DFT results

According to PBE+rVV10L, epsilon-nickel nitride (-1% (0001) biaxial strain) has a volume of 9.7 Å³ per atom.
At the GFN1-xTB (tight binding) level, Ge3Sn (space group Cm) shows a volume of 26.1 Å³ per atom.
According to PET-OMat-S (machine-learned potential), Cr2GdKO6 (space group P4/mmm) has a volume of 11.4 Å³ per atom.
At the PBE level, elpasolite Cs2NaBiF6 (space group Fm-3m) shows a volume of 20.4 Å³ per atom. When Cs2NaBiF6 (Fm-3m) is measured, the volume is 19.40 Å³/atom (diffraction).
At the PBE level, Al3NP2 (space group P3m1) shows a volume of 17.2 Å³ per atom.
At the PBEsol level, wurtzite HgTe (space group P63mc) (-1.5% biaxial strain in the (11-20) plane) shows a volume of 35.2 Å³ per atom. In experiments on unstrained HgTe (F-43m), the volume is 34.01 Å³/atom (diffraction).
At the SevenNet-0 (machine-learned potential) level, PbZrBa2O6 (space group I4/m) shows a volume of 15.8 Å³ per atom.
At the SevenNet-0 (machine-learned potential) level, NbTaLi2O6 (space group R-3) (ε_[1-100] = -1%, uniaxial) shows a volume of 10.9 Å³ per atom.
According to PBEsol, W3Ge2Si4 (space group Fmm2) has a volume of 13.9 Å³ per atom.
According to PET-OMAD-S (machine-learned potential), hcp silver (ε_[0001] = -1%, uniaxial) has a volume of 16.6 Å³ per atom. When unstrained Ag (P63/mmc) is measured, the volume is 17.81 Å³/atom (diffraction).
According to PET-OMat-S (machine-learned potential), rock-salt tin arsenide has a volume of 24.3 Å³ per atom.
According to PBE, Ni5PtMn6 (space group P2/m) (-1.2% (010) biaxial strain) has a volume of 12.9 Å³ per atom.
At the MACE-MPA-0 (machine-learned potential) level, Sn3HfO8 (space group C222) shows a volume of 14.1 Å³ per atom.
At the PET-OMat-S (machine-learned potential) level, CrCd2O4 (space group I4/mmm) (under an applied pressure of 5 GPa) shows a volume of 11.7 Å³ per atom.
According to PBE, Mo2Zr2Si3Ge (space group Pm) has a volume of 17.0 Å³ per atom.
According to PBE, zirconium titanate (space group P2_1/m) (+1.5% (100) biaxial strain) has a volume of 11.4 Å³ per atom.